Simulation summary

HSE06 predicts that tetragonal Ag2CdSiTe4 [I-4] has a calculated smallest direct band-gap energy Eg,dir of 1.48 eV and a calculated E_gap with SO coupling of 1.23 eV. HSE06 predicts that tetragonal Ba3SiO5 [I4/mcm] has a calculated smallest direct band-gap energy Eg,dir of 5.07 eV, a calculated E_gap with SO coupling of 5.01 eV, a D_calc of 5.76 g/cm³ and an energy relative to competing phases of -1 meV per atom. HSE06 gives orthorhombic Cs2Pd3S4 [Fmmm] a calculated smallest direct band-gap energy Eg,dir of 2.53 eV and a calculated E_gap with SO coupling of 2.39 eV. HSE06 gives xenotime YPO4 a calculated smallest direct band-gap energy Eg,dir of 8.05 eV, a calculated E_gap with SO coupling of 7.84 eV, a D_calc of 4.25 g/cm³ and an energy relative to competing phases of -173 meV per atom. Measurements on it find an optical gap of 8.55 eV (powder, 7 K, exciton peak in VUV luminescence excitation spectrum), a band gap of 8.1 eV and a density of 4.307 g/cm³ (xenotime (zircon type), 299 K, X-ray diffraction). HSE06 gives monoclinic BaSn2O3 [C2/c] a calculated smallest direct band-gap energy Eg,dir of 2.22 eV, a D_calc of 5.57 g/cm³ and an energy relative to competing phases of 65 meV per atom. HSE06 gives orthorhombic SrGa2S4 [Cccm] a calculated smallest direct band-gap energy Eg,dir of 3.94 eV and a calculated E_gap with SO coupling of 3.84 eV. In the lab, SrGa2S4 (orthorhombic layered, Fddd) shows a band gap of 3.93 eV (powder, UV-vis-NIR diffuse reflectance). HSE06 gives monoclinic Ti3GeO8 [P2/m] a calculated smallest direct band-gap energy Eg,dir of 3.26 eV, a calculated E_gap with SO coupling of 3.26 eV, a D_calc of 4.74 g/cm³ and an energy relative to competing phases of 28 meV per atom. HSE06 predicts that Na3SmBr6 [R3] (remark: 4f levels left out) has a calculated smallest direct band-gap energy Eg,dir of 5.65 eV and a calculated E_gap with SO coupling of 5.35 eV. r2SCAN gives NaAg3HfS4 [P-43m] a calculated smallest direct band-gap energy Eg,dir of 2.21 eV. HSE06 predicts that orthorhombic SrPbO3 [Pnma] has a calculated smallest direct band-gap energy Eg,dir of 1.43 eV. Experimentally, it has a band gap of 1.76 eV (optical). HSE06 predicts that tetragonal NOClF4 [I4cm] has a calculated smallest direct band-gap energy Eg,dir of 3.92 eV. HSE06 predicts that trigonal Ge2As2Te5 [P-3m1] has a calculated smallest direct band-gap energy Eg,dir of 0.52 eV and a calculated E_gap with SO coupling of 0.22 eV. HSE06 gives 2H-WSe2 a calculated smallest direct band-gap energy Eg,dir of 1.94 eV. As measured, it has a smallest direct gap of 1.78 eV (2H, single crystal, 117 K, A exciton series limit, n = 2 to 5, thickness above 200 nm, exciton absorption series). HSE06 gives Na2Zn2O3 [P43212] a calculated smallest direct band-gap energy Eg,dir of 2.91 eV, a D_calc of 4.16 g/cm³ and an energy relative to competing phases of -17 meV per atom. HSE06 predicts that ErTa3O9 [P21/m] (remark: 4f levels left out) has a calculated smallest direct band-gap energy Eg,dir of 5.11 eV. HSE06 predicts that YSc2N3 [P-3m1] has a calculated smallest direct band-gap energy Eg,dir of 1.76 eV, a D_calc of 4.94 g/cm³ and an energy relative to competing phases of 54 meV per atom. r2SCAN+U gives monoclinic Mg4Mo2O9 [C2/c] a calculated smallest direct band-gap energy Eg,dir of 1.51 eV. r2SCAN+rVV10 gives orthorhombic Cd3Te2Se [Imm2] a calculated smallest direct band-gap energy Eg,dir of 0.99 eV. r2SCANh predicts that MgGeAs2 [I-42d] has a calculated smallest direct band-gap energy Eg,dir of 1.72 eV, a D_calc of 4.19 g/cm³ and an energy relative to competing phases of 5 meV per atom. HSE06 predicts that monoclinic YB3O6 [C2] has a calculated smallest direct band-gap energy Eg,dir of 6.90 eV. HSE06 predicts that SnNb2O6 [C2/c] has a calculated smallest direct band-gap energy Eg,dir of 2.66 eV and a calculated E_gap with SO coupling of 2.52 eV. Measurements on it find a band gap of 2.4 eV. HSE06 gives monoclinic AgBiW2O8 [C2/m] a calculated smallest direct band-gap energy Eg,dir of 3.91 eV. HSE06 predicts that Co2Ge3Se3 [R-3] has a calculated smallest direct band-gap energy Eg,dir of 1.28 eV and a calculated E_gap with SO coupling of 1.15 eV. HSE06 predicts that triclinic Pd8TcSe15 [P1] has a calculated smallest direct band-gap energy Eg,dir of 0.47 eV. HSE06 gives alpha-Hf2O(PO4)2 [C2/m] a calculated smallest direct band-gap energy Eg,dir of 6.98 eV. HSE06 gives orthorhombic CaGaO(BO3) [Ccc2] a calculated smallest direct band-gap energy Eg,dir of 5.93 eV. HSE06 predicts that monoclinic Na6Ca3U2O12 [C2] has a calculated smallest direct band-gap energy Eg,dir of 3.77 eV. r2SCAN predicts that orthorhombic Ba2Y2O5 [Ima2] has a calculated smallest direct band-gap energy Eg,dir of 3.11 eV. HSE06 predicts that orthorhombic CaAl2Se2S2 [Cccm] has a calculated smallest direct band-gap energy Eg,dir of 4.44 eV, a calculated E_gap with SO coupling of 4.29 eV, a D_calc of 3.16 g/cm³ and an energy relative to competing phases of 11 meV per atom. HSE06 predicts that monoclinic Cu2In2SeS3 [C2] has a calculated smallest direct band-gap energy Eg,dir of 1.12 eV and a calculated E_gap with SO coupling of 1.11 eV. As measured, CuInSe0.5S1.5 (alloy, I-42d) has a band gap of 1.33 eV (film, 295 K, optical transmission). HSE06 predicts that monoclinic Hg2Ge2AsP3 [C2] has a calculated smallest direct band-gap energy Eg,dir of 0.48 eV and a calculated E_gap with SO coupling of 0.46 eV. HSE06 predicts that Ag2CdSiSe4 [I-42m] has a calculated smallest direct band-gap energy Eg,dir of 1.46 eV and a calculated E_gap with SO coupling of 1.38 eV.